First-principles data

LiIn2Al3S8 (R3m) by r2SCAN+rVV10 → energy of formation -1.14 eV per atom
Bi2SeS2 (R-3m), Pb_Bi center by r2SCAN+rVV10, against HSE06's band edges → defect's donor level, below the conduction-band bottom 1.04 eV, defect's acceptor level, above the valence-band top 0.30 eV, defect's deepest level, from the nearer band edge 0.30 eV
sulvanite-type Cu3VTe4 (P-43m), temperature: 600, bands: hse06, carriers: electrons, doping: 19 by perturbation theory (r2SCAN) → electronic permittivity, as AMSET was given it 10.7
Nb2Ti6Ca7O24 (R32) by r2SCAN+rVV10 → volume 11.6 Å³ per atom
HfYN2 (Fd-3m) by r2SCAN, from the optical spectrum → plasma energy of the free electrons 5.75 eV
Lu2W3O12 (C2/c) by r2SCANh, of the electrons alone, at long wavelengths → birefringence 0.045, refractive index 1.962
TiAlScBeO6 (Pna21) by G₀W₀@r2SCAN, before the exciton → computed band gap by G0W0, before the exciton 6.02 eV
BeSiN2 (Pca21) by hybrid DFT (HSE06) → computed band gap 5.76 eV
defect-spinel aluminum sulfide by DFT (r2SCAN) → energy of formation -1.25 eV per atom [experimental value: Al2S3 (P61): formation enthalpy = -724 kJ/mol (single crystal, 298 K)]
Pt2Te13 (P21/m), wavelength: 633, thickness: 10 by DFT (r2SCAN) → least plasma energy over polarisations 0.66 eV, ratio of the second-greatest to the greatest of the three principal plasma energies 0.96, reflectance at 633 nm 56 %, plasmonic quality −ε1/ε2 at 633 nm 0.27, lightness L* 78, redness a* 1
Na8LiC3N15 (R3m) by r2SCAN, of the electrons alone, at long wavelengths → birefringence 0.029, refractive index 1.580
AlBe4Ru (F-43m) by isotropic Eliashberg theory in r2SCAN → superconducting temperature by isotropic Eliashberg theory in r2SCAN 0.6 K
WSr2O5 (P212121) by r2SCAN+U → energy above competing phases 10 meV/atom
half-Heusler SnPdZr by DFT (r2SCAN) → shear modulus 62 GPa, Young's modulus 160 GPa
Ru3YSi2 (Cccm) by r2SCAN+rVV10 → computed band gap 0.00 eV
BiMg3Sb5 (I212121), temperature: 900, bands: hse06, carriers: electrons, doping: 19 by phonons at Γ and the response to a field (r2SCAN+rVV10) → static permittivity, as AMSET was given it 19.3, polar phonon's effective energy 17 meV
Rh3GaO6 (R3), temperature: 900, bands: hse06, carriers: electrons, doping: 19 by r2SCAN's bands fitted to HSE06's (with spin-orbit coupling) → band gap of the bands used, in HSE06 with spin-orbit coupling 2.88 eV
Mg3TeO6 (R-3), temperature: 300 by Boltzmann equation in r2SCAN → mean lattice thermal conductivity in r2SCAN at 300 K 8.4 W/(m K), lattice thermal conductivity in its worst direction at 300 K by the Boltzmann equation in r2SCAN 8.39 W/(m K), ratio of the best direction's lattice thermal conductivity to the worst's at 300 K by the Boltzmann equation in r2SCAN 1.00, mean width of the phonons, as a share of their frequency, at 300 K by the Boltzmann equation in r2SCAN 1.65 %, share of the lattice thermal conductivity that is tunnelling between modes at 300 K by the Boltzmann equation in r2SCAN 7.22 %
Ag5Li3Si4P8 (P2) by Slack's formula on r2SCAN's elastic constants → lattice thermal conductivity at 300 K by Slack's formula 2.6 W/(m K)
MoLiO2 (F-43m) by derived from AMSET without the carriers' screening of phonons (r2SCAN's bands fitted to HSE06's, with spin-orbit coupling), and from the phonons' Boltzmann equation (r2SCAN) → peak figure of merit with electrons at 900 K for the lattice scaled from 300 K 0.13
double perovskite BiKCs2F6 by r2SCAN+rVV10 → energy of formation -2.89 eV per atom
SnHfGeO6 (Pna21) by DFT (r2SCAN) → volume 11.0 Å³ per atom
ordered Bi2Te1.5S1.5 (R3m) by strained cells' stresses (r2SCAN+rVV10) → longitudinal modulus, as AMSET was given it 58 GPa
Al2Cr3Ge4 (C2) by DFT (r2SCAN) → volume 14.0 Å³ per atom
Hg2AsF6 (P321) by hybrid DFT (HSE06) → computed least direct gap 2.53 eV, computed band gap with spin-orbit coupling 2.31 eV
sulvanite VCu3S4 by HISS → computed band gap by HISS 2.37 eV, computed excess of the least direct gap over the band gap by HISS 0.24 eV [experimental value: optical gap = 1.3 eV (at an unstated temperature, by infrared absorption)]
Be3Co4Ti (P4/mmm) by DFT (r2SCAN) → density 6.73 g/cm³, energy above competing phases 12 meV/atom, cohesive energy 4.62 eV/atom, states at Fermi level 0.38 per eV per atom
NbHoO3 (Pma2) by r2SCAN+U → density 8.09 g/cm³, energy above competing phases -43 meV/atom
C15 Fe2Y (Fd-3m) by DFT (r2SCAN) → density 6.71 g/cm³, energy above competing phases 60 meV/atom, cohesive energy 4.44 eV/atom, states at Fermi level 1.15 per eV per atom
Sc2SbS (Pnma) by Eliashberg theory (on r2SCAN's linear response, with PBEsol's spin-orbit correction) → Sommerfeld coefficient γ in r2SCAN, with any correction for spin-orbit coupling 3.91 mJ/(mol K²), superconducting temperature by anisotropic Eliashberg theory in r2SCAN, with any correction for spin-orbit coupling 0.0 K, electron-phonon coupling λ in r2SCAN, with any correction for spin-orbit coupling 0.18, superconducting temperature by isotropic Eliashberg theory in r2SCAN, with any correction for spin-orbit coupling 0.0 K, product of λ and the phonons' mean square energy 111 meV², logarithmic mean energy of the phonons that couple in r2SCAN, with any correction for spin-orbit coupling 22.1 meV
Rb4TeO5 (P-1) by DFT (r2SCAN) → bulk modulus 41 GPa
SnHoF7 (P21) by r2SCAN0 → static permittivity 5.9